Kr (krypton) [P6_3/mmc, No. 194]
functional: r2SCAN+D3(BJ)
cell volume per atom: 46.3 Å^3/atom

Ba4Bi2S [I4/mmm], at 3 GPa
functional: DFT-PBEsol
cell volume per atom: 39.6 Å^3/atom

ZnPo (zinc polonide) [P6_3mc, No. 186], (0001)-plane biaxial strain: +2%
functional: SG4
cell volume per atom: 31.7 Å^3/atom
measured: unstrained ZnPo (F-43m): volume 31.39 Å³/atom (diffraction)

C18H12N2Se2 [P-1, No. 2]
functional: rVV10
cell volume per atom: 10.5 Å^3/atom

CaNbO6Sr2 [C2/m, No. 12]
functional: DFT-r2SCAN
cell volume per atom: 14.5 Å^3/atom

CdHg3S4 [P-43m], -1.5% biaxial strain in the (110) plane
functional: DFT-r2SCAN
cell volume per atom: 25.6 Å^3/atom

AlO6RuSr2 [Fm-3m, No. 225], (001)-plane biaxial strain: -1%
functional: DFT-PBEsol
remark: not the ground state
cell volume per atom: 11.2 Å^3/atom

NbAs2 (niobium diarsenide) [C2/m, No. 12], C2 starting geometry
functional: MACE-MPA-0 (machine-learned potential)
cell volume per atom: 18.1 Å^3/atom
measured: volume 18.01 Å³/atom (295 K, diffraction)